First-principles data

Ir$_{5}$Al$_{3}$ [Cmmm, #65] | GGA-PBEsol | atomic volume 14 Å^3/atom
BaAl2O4 [Ama2], +1% biaxial strain in the (001) plane | MACE-MPA-0 (machine-learned potential) | atomic volume 16 Å^3/atom [measured: unstrained BaAl2O4 (P6322): volume 14.82 Å³/atom (diffraction)]
Mn$_{5}$SbAs$_{4}$ [Immm, #71] | r²SCAN | atomic volume 19 Å^3/atom
Pd$_{2}$CuAl [P4/mmm, #123] | SevenNet-l3i5 (machine-learned potential) | atomic volume 14 Å^3/atom